Simulation summary

KGaGeO4 (I-4) / DFT-r2SCAN / elastic stiffness coefficient c33 51.22 GPa / elastic stiffness coefficient c44 17.20 GPa / Poisson's ratio νH in the Hill approximation 0.297 / polycrystalline P-wave velocity 4.643 km/s / S-wave velocity of the polycrystalline material 2.495 km/s / elastic-constant Debye temperature TD 328.4 K
HfSbSc (P4/nmm) / DFT-PBEsol / volume 22.2 Å3/atom
Co7Pt2Y3 (R-3m) / DFT-PBEsol / elastic stiffness coefficient c13 104.0 GPa / elastic stiffness coefficient c33 245.3 GPa / elastic stiffness coefficient c44 37.12 GPa / max. atomic spin moment ms 1.331 Bohr magnetons / Poisson's ratio νH in the Hill approximation 0.360 / polycrystalline P-wave velocity 4.692 km/s
Au2Mg (P6_3/mmc) / SevenNet-l3i5 (machine-learned potential) / E_f -0.47 eV per atom
Br2CuFeI2 (P1) / DFT-HSE06 / hole eff. mass (directional harmonic avg.) 2.177 m_e / max. atomic spin moment ms 3.930 Bohr magnetons
SiTe (P63mc) / r²SCAN+rVV10 / density of states within about 0.2 eV of the Fermi energy 0.392 states/eV per atom / average electron speed at the Fermi level 3.234 10⁵ m/s / energy relative to the Cmc21 phase 512.5 meV/atom
Te2Zr (R-3m) / r²SCAN+D3(BJ) / volume 31.4 Å3/atom
AsCdI (P2_1/m) / r²SCAN+D3(BJ) / volume 33.8 Å3/atom
PbSnMgSe3 (Imm2) / DFT-HSE06 / theoretical lowest direct bandgap 1.249 eV
C13H11Br2N2Sb (Cm), pressure: 4 GPa / DFT-r2SCAN / volume 10.3 Å3/atom [expt.: C13H11Br2N2Sb (Cm) at ambient pressure: volume = 12.23 Å³/atom (120 K, diffraction)]
Li2SnZn (F-43m) / DFT (LDA) / theoretical band gap 0.00 eV
MgN5Zr4 (I4/m) / DFT-r2SCAN / density of states within about 0.2 eV of the Fermi energy 0.216 states/eV per atom
Cu3Ga2Pt3 (Pmmm), using the Ag3Cu3Ga2 cell parameters / optB86b-vdW / theoretical band gap 0.00 eV
B4BiN2P (Cm) / PET-OMat-S (machine-learned potential) / volume 13.7 Å3/atom
Al4HfPd5 (P4/mmm) / DFT-PBEsol / E_f -0.85 eV per atom
C6H8N10O10 (P-1) / rVV10 / theoretical lowest direct bandgap 2.225 eV